- In2Ga3BAs6 [Pmm2], neutral As vacancy (site 2 of 6), 24-atom cell, from the pure elements: BEEF-vdW (remark: doubtful: it includes the strain energy of another functional's geometry) formation energy 1.48 eV
- (100) tetragonal intermetallic CaCu₂Zn₂ surface [I4/mmm, No. 139], t_film = 6.2 Å: HSEsol work function Φ 3.64 eV
- tetragonal V₃B₂ (vanadium boride) [P4/mbm, No. 127], point defect F_B, sublattice concentration 1/12: PET-MAD-S 1.6 (machine-learned potential) energy of substitution 0.80 eV
- orthorhombic In₂S₃ (indium sulfide) [Pbam, No. 55], point defect Se_S (site 2 of 3), sublattice concentration 1/24: HSE06+D3(BJ) calculated largest energy gap near the Fermi level 2.099 eV, calculated occupied-unoccupied gap 2.099 eV [measured: undoped In2S3 (beta, tetragonal, I41/amd): band gap = 2.0 eV (single crystal, optical absorption)]